DFT results

GaAlB2N4 (R3m), at 9 GPa; hybrid DFT (HSE06); theoretical minimum direct energy gap 5.207 eV
Pd3PtGe4 (Pm); hybrid DFT (HSE06); theoretical bandgap energy 0.00 eV
BaHfP2O8 (P-3m1), +0.75% biaxial strain in the (0001) plane; DFT (r2SCAN); one-third of the trace of the high-frequency dielectric tensor 2.851; direction-averaged n(0) 1.688; birefringence Δn (n$_e$ − n$_o$) -0.007
Ag$_2$CdGeSeTe$_3$ (Cm, #8); B3PW91; mean atomic volume 31.1 A^3/atom
Nb$_5$Ru$_3$ intermetallic (P4/mmm, #123); hybrid DFT (HSE06); density of states within about 0.2 eV of the Fermi energy 0.737 states/eV per atom
Sc$_6$YBiO$_{12}$ (scandium yttrium bismuth oxide) (R$\bar{3}$, #148); TPSS; theoretical bandgap energy 2.78 eV
HfIrCuAl intermetallic (F$\bar{4}$3m, #216); r²SCAN+SOC; theoretical bandgap energy 0.00 eV
TaCr$_2$Mn intermetallic (F$\bar{4}$3m, #216), -1.2% biaxial strain in the (111) plane; DFT (r2SCAN) (remark: without LO-TO splitting); ω$_{max}$(Γ) 299 cm⁻¹
Pd$_2$CuSn intermetallic (I4/mmm, #139), -3% biaxial strain in the (010) plane; r²SCAN+SOC (remark: doubtful); energy relative to the unstrained structure 8.840 meV per atom
Cs$_2$RbTlCl$_4$ (cesium rubidium thallium chloride) (I4/mmm, #139); hybrid DFT (HSE06); theoretical bandgap energy 4.94 eV
Ir$_4$SeS$_3$F$_4$ (R3m, #160); r²SCAN+D3(BJ); theoretical bandgap energy 1.47 eV
Ba$_4$SbTe$_2$Cl (I4/mmm, #139); DFT-PBEsol; Debye characteristic temperature from elastic data 176.8 K
AlRu intermetallic (P4/mmm, #123); DFT-PBEsol; electron-phonon resistivity at 300 K 6.6 μΩ cm [measured: AlRu (Pm-3m): resistivity = 14.3 μΩ cm (polycrystal, 300 K, van der Pauw)]
CdHgZn$_2$Te$_4$ (cadmium mercury zinc telluride) (P$\bar{4}$m2, #115); hybrid DFT (HSE06); lattice parameter along the a axis 4.483 angstrom; lattice parameter c 12.76 angstrom; ρ 6.179 g/cc; average distance from each atom to its closest neighbor 2.717 angstrom
In$_2$Al$_2$NAs$_3$ (P$\bar{4}$m2, #115); hybrid DFT (HSE06); ρ 4.930 g/cc; average distance from each atom to its closest neighbor 2.370 angstrom; lattice parameter along the a axis 3.973 angstrom; lattice parameter c 11.14 angstrom; average N-site bond length (4 nearest neighbors) 2.257 angstrom
Sr2NiCuP2 (P-6m2); GAM; mean atomic volume 20.7 A^3/atom
Os$_6$AlSi (osmium aluminum silicide) (P4/mmm, #123); hybrid DFT (HSE06) (remark: without LO-TO splitting); ω$_{max}$(Γ) 298 cm⁻¹
Sr$_4$GeSeI$_2$ (P2/m, #10); DFT (r2SCAN); theoretical minimum direct energy gap 0.375 eV
Ga$_3$AlP$_2$Bi$_2$ (P3m1, #156); PET-MAD-S 1.6 (machine-learned potential); minimum optical phonon frequency ω$_{min}$ at the Γ point (imaginary modes negative) 32.18 cm⁻¹
V$_5$Ge (vanadium germanide) (Cmmm, #65); DFT-PBEsol (remark: without LO-TO splitting); ω$_{max}$(Γ) 328 cm⁻¹
CaScAs (P4/nmm); MACE-MPA-0 (machine-learned potential); C$_{44}$ 34.93 GPa; Poisson's ratio (Hill) 0.225; polycrystalline longitudinal sound velocity 5.277 km s⁻¹; transverse wave speed c$_T$ in a polycrystalline solid 3.145 km s⁻¹; Debye characteristic temperature from elastic data 361.7 K
C15 ZrCr2 (Fd-3m); DFT (r2SCAN); formation enthalpy 0.17 eV per atom
B2 SrO; AM05; theoretical bandgap energy 2.74 eV [measured: SrO (Fm-3m): band gap = 5.8 eV]
Hf$_4$AlPC$_2$ (P$\bar{6}$m2, #187); PET-MAD-S 1.6 (machine-learned potential); K$_0$ 151 GPa